We ran DSH on hexagonal RbIrTe$_2$ in P6$_3$/mmc, #194 (keeping the CsIrTe$_2$ lattice) and found that its calculated E$_g$^dir is 1.634 eV. When trigonal Ba$_3$Mg$_2$Cu$_2$P$_4$ in P$\bar{3}$m1, #164 is calculated with HSE06, the calculated E$_g$^dir is 1.408 eV. We ran HSE06 on trigonal Hf$_2$TiSiC$_4$ in P3m1, #156 and found that its calculated E$_g$^dir is 1.826 eV. When YScAl2N4 in P4/mmm is calculated with vdW-DF3-opt1, the calculated E$_g$^dir is 0.628 eV. We ran LDA on rhombohedral KSbSe$_2$ in R$\bar{3}$m, #166 and found that its calculated E$_g$^dir is 1.072 eV. In experiments on AgAlSe2 (chalcopyrite, I-42d), the band gap is 2.55 eV. When trigonal silver aluminum selenide in P3m1, #156 is calculated with r²SCAN, the calculated E$_g$^dir is 1.585 eV. We ran r2SCANh+SOC on BaSnS3 in R-3c and found that its calculated E$_g$^dir is 0.939 eV. When monoclinic ordered FeAl$_{1.5}$Ga$_{0.5}$ in C2, #5 (+1% equibiaxial strain in (001)) is calculated with HLE17 (remark: doubtful: the gap is so narrow that the bands may be crossed or inverted), the calculated E$_g$^dir is 0.631 eV. We ran B1WC on rhombohedral SrPtF in R$\bar{3}$m, #166 and found that its calculated E$_g$^dir is 1.606 eV. When orthorhombic PNO$_2$F$_6$ in Cmmm, #65 (at 0.5 gigapascals) is calculated with TASK, the calculated E$_g$^dir is 3.910 eV. When Li3Sb (Fm-3m) is measured, the smallest direct gap is 3.1 eV (film, optical). When hexagonal lithium antimonide is calculated with B1WC, the calculated E$_g$^dir is 2.596 eV. We ran r²SCAN on the rubidium lithium arsenide RbLi2As in No. 225 and found that its calculated E$_g$^dir is 2.094 eV. In the lab, YNbO4 (monoclinic fergusonite, C2/c) shows a band gap of 4.55 eV (powder, UV-vis diffuse reflectance). We ran optB86b-vdW on monoclinic yttrium niobate in P2/c, #13 and found that its calculated E$_g$^dir is 3.714 eV. When triclinic PdS$_2$Cl$_6$ in P$\bar{1}$, #2 (at 1 gigapascals) is calculated with HSE06+D3, the calculated E$_g$^dir is 3.011 eV. When rhombohedral Ca$_2$AuO$_2$Br in R$\bar{3}$m, #166 (-4.5% equibiaxial strain in (0001)) is calculated with LDA, the calculated E$_g$^dir is 2.864 eV. We ran r²SCAN on rhombohedral BeZn$_3$Te$_4$ in R3m, #160 (applied [1$\bar{1}$00]–[0001] shear of +4.5%) and found that its calculated E$_g$^dir is 2.044 eV.